First-principles data

Calculations on the (001) surface of In (P4132) (8.1 Å film) with r2SCAN meta-GGA (remark: doubtful) yield a density of states within about 0.2 eV of the Fermi level of 0.408 states/eV per atom.
With r2SCAN+D3(BJ)-ATM, we obtain for MgCd5Zn6S9Se3 (Cm) (dopants on mutually distant sites) (remark: doubtful: the reference from which the result counts may be unsound) an interaction energy of the pair (negative for attraction) of 0.184 eV.
Calculations on baryte (barium sulphate) with DFT (PBEsol) yield a volume of 14.2 Å³/atom. Experiment gives it a volume of 14.46 Å³/atom (diffraction).
With DFT (PBEsol), we obtain for the (110) facet of Ti-Ru-Fe-Al compound TiRuFeAl (F-43m) (t_film = 6.3 Å) a density of states within about 0.2 eV of the Fermi level of 0.956 states/eV per atom, a spin polarisation near the Fermi level of -34.09 % and a largest spin moment on one atom of 1.790 μB.
With r2SCAN meta-GGA, we obtain for Ge substituting for Bi (site 1 of 2) in La4Bi3Te (I4/mmm) (1 in 12) a lattice constant a of 6.598 Å, a lattice constant c of 13.21 Å, a mean distance from the doped site to its 6 nearest neighbours of 3.153 Å and a change in volume per atom of -0.859 %.
Calculations on the (001) facet of zinc molybdenum oxide (ZnMoO4) (P2/c) (t_film = 4.9 Å) with HSE06 hybrid DFT yield a mean distance to the nearest neighbour of 1.777 Å, a distance between the film's outermost nuclei of 4.145 Å and a shortest distance between two atoms of 1.750 Å.
With r2SCAN meta-GGA, we obtain for Ti3CuZn2 (P4/mmm) a density of states within about 0.4 eV of the Fermi level of 1.065 states/eV per atom.
With PET-OMAD-S (machine-learned potential), we obtain for Cd4HgS4Se (R3m) a bulk modulus of 58 GPa.